DFT results

| Crystal | Space group | Theory | Calculated band gap [eV] | measured |
|---|---|---|---|---|
| BeCoS2 | R3m | DFT-HSE06 | 2.40 | - |
| BiFeO4 | I41md, tetragonal | r²SCAN+U | 0.21 | - |
| Mn2Hf3MoN3 | P4/mmm, tetragonal | DFT-r2SCAN | 0.00 | - |
| Be3CrN4 | Pmn21 | DFT-HSE06 | 2.88 | - |
| AgSn2Bi3 | R3m, rhombohedral | r²SCAN+rVV10 | 0.00 | - |
| FeGa2Al | Cmcm, orthorhombic | DFT-r2SCAN | 0.00 | - |
| Cu2Mn3Se4 | Pna21, orthorhombic | DFT-HSE06 | 2.15 | - |
| Fe3GaO6 | Pna21 | DFT-HSE06 | 3.22 | - |
| NaFe4Sb12 | P1, triclinic | DFT-r2SCAN | 0.00 | NaFe4Sb12 (Im-3): band gap = 0 eV (a metal, no gap) |
| K5Ti6Te12 | Cm, monoclinic | r²SCAN+rVV10 | 0.00 | - |
| Gd2SnO5 | Cm, monoclinic | r²SCAN+rVV10 | 3.08 | - |
| SnMoO4 | I41md, tetragonal | r²SCAN+U | 0.48 | - |
| Fr4SnTe4 | P-43n, cubic | DFT-HSE06 | 2.32 | - |
| Sr2CrTiO6 | Cmmm | r²SCAN+U | 0.41 | - |
| monoclinic tridymite (silicon dioxide) | Cc, monoclinic | PBE0 | 8.20 | SiO2 (quartz, P3121): band gap = 9.0 eV (approximate) |
| Ni3TiO5 | P21/m, monoclinic | r²SCAN+U | 2.32 | - |
| LiSrP | Pnma, orthorhombic | DD-RSH-CAM with spin-orbit coupling | 2.12 | - |
| La3Hf4N3 | P3, trigonal | DFT-r2SCAN | 0.00 | - |
| Cd7CoCr22S40 | Cm, monoclinic | DFT-r2SCAN | 0.08 | - |
| LiZnTiRuO6 | R3, rhombohedral | r²SCAN+U | 0.91 | - |
| LaMg2AsS5 | P-1, triclinic | r²SCAN+rVV10 | 1.70 | - |
| CaFeCuAs2 | I-4m2, tetragonal | DFT-r2SCAN | 0.00 | - |
| Bi2PdHfSe6 | P-3m1, trigonal | r²SCAN+rVV10 | 0.12 | - |
| LaBiZnO4 | P21/c, monoclinic | r²SCAN+rVV10 | 3.10 | - |